Calculated properties

According to DFT-PBE, CdLiPO4 (space group I-4) (remark: doubtful) has a hole mass (harmonic mean over directions) of 3.925 m_e.
At the DFT-PBEsol level, the Ru-Ir compound RuIr (space group P-6m2) (-2% biaxial strain in the (0001) plane) shows a volume of 13.3 Å³ per atom.
According to DFT-PBE, RuCoAl2 (space group Fm-3m) has a volume of 12.6 Å³ per atom.
At the PET-OMat-S (machine-learned potential) level, Ta2Se8I (space group I422) (+1.6% biaxial strain in the (001) plane, other dimensions held) shows an energy relative to the unstrained cell of 1.384 meV/atom and a mean in-plane stress, positive in tension of 0.461 GPa.
At the MACE-MPA-0 (machine-learned potential) level, ZrMo7Si8 (space group Pmmm) (remark: doubtful: it relaxed to a cell whose proportions differ from the given one's by over 8%) shows a volume of 14.6 Å³ per atom.
According to DFT-r2SCAN, ReMoS3Se (space group P3m1) has a density of states within about 0.2 eV of the Fermi level of 0.371 states/eV per atom, a spin polarisation near the Fermi level of 57.49 % and a largest spin moment on one atom of 0.624 μB.
According to PBE+D3(BJ), the indium gallium sulfide InGa3S4 (space group P3m1) has an elastic constant C33 of 39.76 GPa, an elastic constant C44 of 9.83 GPa, a Poisson's ratio (Hill average) of 0.254 and a hole mass (harmonic mean over directions) of 0.358 m_e.
According to DFT-PBEsol, B2 CuPd (space group Pm-3m) has a lattice constant a of 2.962 Å, a density of 10.87 g/cm³ and a mean distance to the nearest neighbour of 2.565 Å. In experiments on CuPd (Pm-3m), a = 3.004 Å (CsCl type).
At the EAM (force field) level, hexagonal close-packed elemental tantalum (remark: doubtful: it relaxed to a cell whose proportions differ from the given one's by over 8%) shows a volume of 17.7 Å³ per atom. In experiments on Ta (P-421m), the volume is 18.44 Å³/atom (295 K, diffraction).
According to AM05, the tantalum niobium phosphide Ta2NbP3 (space group P-62m) (at 4 GPa) has a density of states at the Fermi level of 0.378 states/eV per atom.
At the DFT-PBE level, Pd4Ni3 (space group R-3m) (+3% biaxial strain in the (0001) plane) shows a net magnetic moment of 0.51 μB per atom.
According to DFT-PBEsol, Ruddlesden-Popper ZrBa2O4 has a volume of 16.8 Å³ per atom. Experiment gives it a volume of 17.16 Å³/atom (diffraction).
At the DFT-PBEsol level, the indium aluminum oxide InAlO3 (space group R3m) (-2% biaxial strain in the (11-20) plane) shows a static dielectric constant of 9.9.
According to DFT-PBEsol, the magnesium cadmium zinc oxide MgCdZnO3 (space group P21) (remark: doubtful: it relaxed to a cell whose proportions differ from the given one's by over 8%) has a transverse speed of sound in a polycrystal of 2.385 km/s and an elastic Debye temperature of 340.2 K.
According to WC, the sodium rhodium oxide NaRhO2 (space group R-3m) has a volume of 13.4 Å³ per atom.
At the PET-OMAD-S (machine-learned potential) level, AgCu11Al4 (space group P-4m2) (+1.5% biaxial strain in the (001) plane, other dimensions held) shows an energy relative to the unstrained cell of 4.371 meV/atom and a mean in-plane stress, positive in tension of 3.621 GPa.